Calculated properties

Sc2YGaN4 (R3m) by r²SCAN+D3(BJ) => frequency of the lowest Γ-point optical mode (negative values denote imaginary frequencies) 93.92 cm^-1, ⟨ε∞⟩ 8.837, directionally averaged long-wavelength refractive index 2.973
CaSrGaSi (Amm2) by PBEsol => vL (polycrystal) 4.854 km/s, polycrystalline transverse sound velocity 2.936 km/s, Debye temperature (elastic) 324.3 K
Cs2CaTe2 (Ibam) by PET-OMAD-S (machine-learned potential) => Hill-averaged shear modulus GH 4.19 GPa, isotropic Young's modulus in the Voigt–Reuss–Hill (VRH) scheme 11.33 GPa, ν_VRH 0.353, vL (polycrystal) 2.185 km/s, polycrystalline transverse sound velocity 1.042 km/s, Debye temperature (elastic) 95.80 K
Pt1 Rh1 (P4/nmm) by PET-OMAD-S (machine-learned potential) => B0 282 GPa
Lu3AsS2 (P-3m1) by PET-OMat-S (machine-learned potential) => frequency of the lowest Γ-point optical mode (negative values denote imaginary frequencies) 80.50 cm^-1
Ag1 Al2 Cu1 O4 (P-6m2), SL with (m, n) = (1, 1) by LDA (remark: doubtful: it includes the strain energy of another functional's geometry) => formation enthalpy -2.31 eV per atom
In1 La1 O3 (P63/mmc), -3% strain along the [11-20] axis, no transverse cell relaxation by r²SCAN+SOC => theoretical min. direct gap 3.095 eV
Al1 Ge1 P1 (R3m), lattice fixed to that of AlSiP by HSE06 => theoretical Eg 1.18 eV
Ge1 Li2 Pb1 S3 Se1 (Cm), (010) in-plane biaxial strain of -2% by LDA => ΔE vs. the undeformed cell 4.453 meV per atom, direction-averaged in-plane stress σip (positive for tension) -1.766 GPa
InGaO3 II by r2SCAN => frequency of the lowest Γ-point optical mode (negative values denote imaginary frequencies) 86.81 cm^-1
Al2 Au2 Se3 Te1 (C2) by PBEsol => me* 0.19 mₑ
Al3 Pd2 Y1 (P6/mmm) by PBEsol => room-temperature resistivity 15.8 micro-ohm cm
Ga2 Li2 Se3 Te1 (C2), (010) in-plane biaxial strain of -2% by r2SCAN => distance from Li to its farthest first-shell neighbor 2.727 Å, ε⊥ (normal to the (010) plane) 2.068 %
SnZnSe2 (P63mc) by r²SCAN+rVV10 => formation enthalpy -0.54 eV per atom
VZn3 (P63/mmc) by SevenNet-0 (machine-learned potential) => cell volume per atom 14.2 A^3/atom; vs measured: VZn3 (Pm-3m): volume 14.24 Å³/atom (diffraction)
Ag1 Ca1 Ga1 Zn1 (F-43m), lattice fixed to that of CaMgAgGa by PBEsol => electronic density of states near the Fermi level (within about 0.2 eV) 0.444 states/eV per atom, avg. Fermi velocity vF 7.632 10⁵ m/s, ħω_p (directional average) 5.839 eV, product of resistivity and electron mean free path, averaged over directions 12.06 10⁻¹⁶ Ω m²
Ni1 Pt2 Ru1 (Fm-3m), lattice fixed to that of RuNiAl2 by PET-OMat-S (machine-learned potential) => elastic stiffness constant C11 232.1 GPa, elastic stiffness constant C12 478.6 GPa, elastic stiffness constant C44 191.4 GPa
Pt8 Zr1 (I4/mmm) by LDA => electronic density of states near the Fermi level (within about 0.2 eV) 0.937 states/eV per atom
In1 La1 Mg1 Sc1 (F-43m) by SG4 => B0 54 GPa
Ga1 Mn1 Sn1 (I4mm) by HSE06 (remark: not the ground state) => total magnetic moment per atom 1.07 Bohr magnetons per atom
Al2 N5 Sc2 Y1 (R3m) by PBEsol (remark: without LO-TO splitting) => ω_max(Γ) 698 cm^-1
Mg2 Pb1 Se4 Zn1 (Pm), lattice fixed to that of PbCd2ZnSe4 by PBEsol => frequency of the lowest Γ-point optical mode (negative values denote imaginary frequencies) 27.67 cm^-1
Ba4H4At3Cl (I4mm) by PET-MAD-S 1.6 (machine-learned potential) => formation enthalpy -1.47 eV per atom
Cd1 Li2 S4 Sn1 (I-42m), (001) in-plane biaxial strain of -1.5% by r2SCAN => cell volume per atom 22.4 A^3/atom; vs measured: unstrained Cd1 Li2 S4 Sn1 (Pmn21): volume 22.48 Å³/atom (296 K, diffraction)
Ge1 Pb1 S6 Se2 Zr2 (Cm), (100) in-plane biaxial strain of +0.5% by rVV10 => frequency of the lowest Γ-point optical mode (negative values denote imaginary frequencies) 26.20 cm^-1
LaThN2I (P21/m) by PBEsol (remark: doubtful) => me* 0.46 mₑ
Ca1 La1 O6 Zr2 (R32), lattice fixed to that of CaLaTi2O6 by MS-PBEl => electronic density of states near the Fermi level (within about 0.2 eV) 0.360 states/eV per atom
Cu1 Se2 Y1 (Pnma) by PET-OMat-S (machine-learned potential) => cell volume per atom 23.6 A^3/atom
In2 Ru1 (P4/mmm) by rSCAN => formation enthalpy -0.15 eV per atom
chalcopyrite CuBSe2, -4.5% strain along the [001] axis, no transverse cell relaxation by PBEsol+D3 => theoretical Eg 1.24 eV
P1 Se1 Ta1 (Immm) by PBEsol => electronic density of states near the Fermi level (within about 0.2 eV) 0.404 states/eV per atom, Hill-averaged shear modulus GH 81.85 GPa, isotropic Young's modulus in the Voigt–Reuss–Hill (VRH) scheme 206.7 GPa, ν_VRH 0.262, vL (polycrystal) 5.175 km/s, polycrystalline transverse sound velocity 2.938 km/s
Al1 Ga1 Nb1 Ti1 (Pmmm) by vdW-DF3-opt2 => electronic density of states near the Fermi level (within about 0.2 eV) 0.557 states/eV per atom, avg. Fermi velocity vF 4.770 10⁵ m/s